| compound | symmetry | case | method | remark | mean atomic volume [Å³ per atom] | lab value |
|---|---|---|---|---|---|---|
| Ba2CeZrO6 | P4/mmm | - | DFT (PBEsol) | - | 16 | - |
| SiGe5P8 | Pm | - | DFT (PBEsol) | - | 22 | - |
| MgCdSe2 | I-42d | - | revPBE+D3(BJ) | - | 27 | - |
| InGa4AlN6 | P3m1 | - | DFT (PBEsol) | - | 12 | - |
| SrSc2NbO6 | R32 | - | MACE-MPA-0 (machine-learned potential) | - | 13 | - |
| GaBNSb | P3m1 | - | DFT (PBEsol) | - | 15 | - |
| MgCd2S3 | Immm | - | MACE-MPA-0 (machine-learned potential) | - | 20 | - |
| InGaO3 | C2/m | - | MACE-MPA-0 (machine-learned potential) | - | 12 | InGaO3 (P63/mmc): volume = 11.42 Å³/atom (diffraction) |
| InB2N2Sb | Cm | at 3 GPa | PET-MAD-S 1.6 (machine-learned potential) | doubtful: it relaxed to a cell whose proportions differ from the given one's by over 8% | 15 | - |
| V6BC3 | Amm2 | - | DFT (PBEsol) | - | 9 | - |
| La2GaYO6 | R-3 | - | DFT (PBE) | - | 14 | - |
| Ti3SeS2 | P-6m2 | +1% uniaxial deformation along [0001] | GFN1-xTB (tight binding) | - | 16 | - |
| Cs2AuInCl6 | Pmn21 | P = 4 GPa | DFT (PBE) | - | 27 | - |
| ZrWO5 | I4mm | - | DFT (PBE) | - | 20 | - |
| TaWMo2P4 | Pmm2 | -0.8% isotropic strain within the (001) plane | PET-OMat-S (machine-learned potential) | - | 15 | - |
| BiVC2 | R3m | - | PET-OMat-S+D3(BJ) (machine-learned potential) | - | 16 | - |
| Ti3Mo3Al2C4 | P3m1 | -1% isotropic strain within the (10-10) plane | DFT (PBE) | - | 12 | - |
| W2Mo5 | C2/m | at 7.5 GPa | EAM (force field) | - | 15 | - |
| KNaF2 | R-3m | - | CHGNet 0.3.0+D3(BJ) (machine-learned potential) | - | 16 | - |
| TaNbO5 | Pmm2 | -1% uniaxial deformation along [001] | DFT (PBE) | - | 13 | - |
| Ga2PSb | P3m1 | - | SevenNet-l3i5 (machine-learned potential) | - | 25 | - |
| VHfTaC3 | P-3m1 | - | PET-OMat-S (machine-learned potential) | - | 11 | - |
| HfRuN2 | P4/mmm | - | DFT (PBEsol) | - | 11 | - |
| PdNiSn2 | Pmn21 | - | DFT (PBEsol) | - | 18 | - |